DFT results

formula  space group  system  method  remark  result  expt.
W2S3Se  Cm  -  r2SCAN+rVV10  doubtful  conduction-band effective mass 0.50 m0  -
WGeSi  -  slab cut parallel to the (100) plane, ~8 Å thick, outermost Ge replaced by C  LDA  -  work function φ 4.97 eV  -
cubic palladium diselenide  -  -  BLYP  -  DOS within ~0.4 eV of E_F 0.565 states/eV per atom  -
beta-H2CdO2  -  -  r2SCAN+D3(BJ)  -  calculated E_g 2.16 eV  H2CdO2 (P-3m1): band gap 4.45 eV (nanostructure, 40 nm, optical absorption)
Sb2SeTe2  R3m  freestanding sheet, 2L  LDA  doubtful  valence band maximum below the vacuum level 4.73 eV  -
PbS (lead sulfide)  -  slab cut parallel to the (001) plane, thickness t ≈ 15 Å  HSE06  -  calculated minimum direct band gap 1.114 eV  -
Al2SeS  R3m  freestanding sheet, 2L  PBEsol  doubtful  valence band maximum below the vacuum level 5.77 eV  -
Ag2Ti2SiGe (100) surface  Pmn2_1  t_film = 7.6 Å  LDA  -  work function φ 4.51 eV  -
YInGa2Al2N6  Cm  -  PBE  -  hole effective mass (harmonic mean over directions) 1.311 m0; E_mix (ref. InGaAlN3 and YGaAlN3, both Cm) 6.239 meV/atom  -
SiGe5N8  Pm  neutral N monovacancy (site 3 of 8), pure-element reservoirs, 28-atom supercell  MACE-MPA-0 (machine-learned potential)  -  formation energy E_f 1.88 eV  -
TaAl  R-3m  -  PBEsol  -  DOS within ~0.2 eV of E_F 0.649 states/eV per atom; Fermi velocity averaged over the Fermi surface 4.728 10⁵ m/s  -
Ta2WS6  Cm  freestanding sheet, 1L  LDA  doubtful: it includes the strain energy of another functional's geometry  formation energy per atom -1.11 eV atom⁻¹  -
Ga3Al3Sb2P4  Cm  -  PBE+D3(BJ)  doubtful: it includes the strain energy of another functional's geometry  E_mix (ref. GaAlP2 and GaAlSb2, both Cm) 31.79 meV/atom  -
CaNiZnP2  I-4m2  (100) surface, 7.7 Å film  PBE+rVV10L  doubtful  DOS within ~0.2 eV of E_F 0.497 states/eV per atom  -
BaSrCa2Nb4O12  I4mm  -  PBE  -  cell volume per atom 13.5 A^3/atom  -
Tl2O (thallium(I) oxide)  R-3m  freestanding sheet, 4L  rev-vdW-DF2  -  valence band maximum below the vacuum level 4.86 eV  -
IrPtGe2 (010) surface  Pmc2_1  t_film = 12.5 Å  PBE  -  E_surf 1.60 J/m2  -
Nb3CN2  I4/mmm  -  PBEsol  -  elastic stiffness constant C33 707.1 GPa; elastic stiffness constant C44 113.8 GPa; Poisson's ratio (Hill) 0.271  -
AlCu2InO4 (11-20) surface  P-3m1  t_film = 4.7 Å  r²SCAN  -  E_surf 1.11 J/m2  -
ZrTiN2O  Cc  (010) surface, 5.4 Å film  r2SCAN+rVV10  doubtful: it includes the strain energy of another functional's geometry  E_surf 1.67 J/m2  -
InGaS2  R3m  freestanding sheet, 2L  LDA  -  calculated minimum direct band gap 1.452 eV  -
NiPdSi2 (100) surface  P2_1  t_film = 9.0 Å  MACE-MPA-0 (machine-learned potential)  -  E_surf 1.05 J/m2  -
YNbO4  Cmmm  -  PBE  -  unit-cell edge length a 6.931 Å; b lattice parameter 7.163 Å; unit-cell parameter c 3.236 Å; calculated density 5.081 g cm⁻³; mean nearest-neighbor separation 2.030 Å; average distance between Nb and its 6 nearest neighbours 2.022 Å  YNbO4 (β-fergusonite, C2/c): density 5.57 g/cm³ (calculated from cell)
GaSb (gallium antimonide)  -  slab cut parallel to the (110) plane, thickness t ≈ 11 Å  PBEsol  -  valence band maximum below the vacuum level 4.56 eV  -
GaNbO4 (gallium niobate)  Cmmm  (010)-oriented surface, t_film = 13.4 Å  r²SCAN  -  E_surf 0.38 J/m2  -
GeTi2O6  C2  (001) surface, 5.9 Å film  PBE  -  valence band maximum below the vacuum level 6.90 eV  -
MoSi3C4  Cm  substitutional P on the Si site (site 5 of 6), 1 of 12 replaced  PBE  -  ΔE_sub 1.04 eV  -
Ti2CoCu (010) surface  P2_1/m  t_film = 4.5 Å  PET-OMat-S (machine-learned potential)  -  E_surf 2.09 J/m2  -
BN (boron nitride)  P-6m2  freestanding sheet, 1L  HSE06@PBE  -  CBM depth below vacuum 0.99 eV  BN (cubic, F-43m): electron affinity -0.3 eV
BiSb3Se2Te4  P1  neutral Bi-on-Sb antisite (site 1 of 3), 30-atom cell, from the pure elements  PET-MAD-S 1.6+D3(BJ) (machine-learned potential)  -  formation energy E_f -0.38 eV  -
o-zirconium ruthenium phosphide  -  -  r2SCAN+rVV10  -  formation energy per atom -1.24 eV atom⁻¹  -
ZrSSe (110) surface  Imma  t_film = 10.7 Å  PBEsol  doubtful: it includes the strain energy of another functional's geometry  E_surf 0.52 J/m2  -